We ran PET-OMAD-S (machine-learned potential) on ScGaAlBP4 (#1) (2/2 SL) and found that its atomic volume is 18.7 Å³ per atom.

We ran DFT-PBEsol on antiperovskite Sr3SnO and found that its lattice constant a is 5.091 Å, its crystal density is 5.003 g/cm3, its average nearest-neighbor distance is 2.756 Å and its average distance between Sn and its 12 nearest neighbours is 3.600 Å. As measured, it has a = 5.139 Å (cubic antiperovskite, single crystal, literature diffraction value) and a density of 4.78 g/cm³ (perovskite type).

We ran HSE03 on Sc2TaNbO8 (P-1) (2 + 2 superlattice) and found that its computed E_gap is 5.16 eV.

When Nb2HfCN2 (#139) is calculated with DFT-PBE, the atomic volume is 11.3 Å³ per atom.

When orthorhombic SiS2 is calculated with DFT (LDA), the orientationally averaged effective hole mass (harmonic average) is 1.443 mₑ.

We ran DFT-PBE on Sc2AlN3 (#71) and found that its orientationally averaged effective hole mass (harmonic average) is 0.390 mₑ.

When Ge2S3Se (#156) is calculated with optB88-vdW, the computed E_gap is 0.00 eV.

When a free-standing 2D crystal of GaSe (double layer, 180° relative rotation, Se facing a hollow of the other layer) is calculated with DFT-r2SCAN, the electron affinity χ is 3.76 eV.